DFT results

tetragonal rubidium tantalate by HSE06 => calculated lowest direct bandgap 4.22 eV, calculated SOC-corrected band gap 3.48 eV
Li3NbS4 (I-42m) by HSE06 => calculated lowest direct bandgap 3.58 eV
MgCN2 (magnesium carbodiimide) (R-3m) by HSE06 => calculated lowest direct bandgap 5.90 eV
Sr3BiBr3 (Pm-3m) by HSE06 => calculated lowest direct bandgap 2.18 eV
BaSrHfGeO6 (F-43m) by HSE06 => calculated lowest direct bandgap 6.25 eV, volumetric mass density 7.50 g/cm^3, formation energy with respect to competing phases 61 meV/atom
NaAuO2 (sodium aurate) (C2/m) by HSE06 => calculated lowest direct bandgap 3.49 eV, volumetric mass density 7.70 g/cm^3, formation energy with respect to competing phases -107 meV/atom
YHO (yttrium hydride oxide) (Pnma) by HSE06 => calculated lowest direct bandgap 4.72 eV
NaScI2Cl6 (C2/m) by HSE06 => calculated lowest direct bandgap 2.56 eV
rhombohedral caesium lead fluoride by HSE06 => calculated lowest direct bandgap 4.79 eV
K2OsONI5 (Pnma) by HSE06 => calculated lowest direct bandgap 2.76 eV, calculated SOC-corrected band gap 2.56 eV
KBi3O6 (R3) by r²SCANh => calculated lowest direct bandgap 2.32 eV, volumetric mass density 7.53 g/cm^3
Hg2GeSe4 (I-4) by HSE06 => calculated lowest direct bandgap 1.24 eV; vs measured: band gap 1.17 eV (powder, UV-vis diffuse reflectance)
CaTiO3 (calcium titanium trioxide) (R3c) by HSE06 => calculated lowest direct bandgap 4.48 eV; vs measured: CaTiO3 (orthorhombic perovskite, Pnma): smallest direct gap 3.5 eV (Gamma-Gamma, approximate)
NaTaOCl4 (C2) by HSE06 => calculated lowest direct bandgap 4.10 eV
chalcopyrite NaPN2 (I-42d) by HSE06 => calculated lowest direct bandgap 6.33 eV
BiScBr6 (R3) by HSE06 => calculated lowest direct bandgap 4.29 eV
PbGeTe2 (R3m) by HSE06 => calculated lowest direct bandgap 1.14 eV
KAg2PS4 (I-42m) by HSE06 => calculated lowest direct bandgap 2.64 eV
LiMoSbO6 (Pbcn) by HSE06 => calculated lowest direct bandgap 3.09 eV
Sr(N3)2 (Ccce) by HSE06 => calculated lowest direct bandgap 4.69 eV
Sn3SeS2 (P21/m) by HSE06 => calculated lowest direct bandgap 0.91 eV
Sr4Al6O11Te (Cm) by HSE06 => calculated lowest direct bandgap 4.07 eV
CsSnIBr2 (Pmc21) by r²SCAN => calculated lowest direct bandgap 1.01 eV; vs measured: CsSnIBr2 (alloy, Pm-3m): band gap 1.65 eV (optical absorption onset)
trirutile-type Al2TeO6 by HSE06 => calculated lowest direct bandgap 4.24 eV
KCuZnTe2 (I-4m2) by HSE06 => calculated lowest direct bandgap 2.04 eV
Ca3Y(BO3)3 (Cm) by r²SCAN => calculated lowest direct bandgap 4.94 eV
NaTe2O6 (P2) by r²SCAN => calculated lowest direct bandgap 2.04 eV
CsNH2 (P21/m) by HSE06 => calculated lowest direct bandgap 3.43 eV
TlPbBiF6 (P3m1) by HSE06 => calculated lowest direct bandgap 4.76 eV
Pb2TiSnO6 (I4mm) by HSE06 => calculated lowest direct bandgap 3.79 eV
PbSn(BO3)2 (R-3) by HSE06 => calculated lowest direct bandgap 5.53 eV
AgReO4 (I41/a) by r²SCAN+rVV10 => calculated lowest direct bandgap 2.41 eV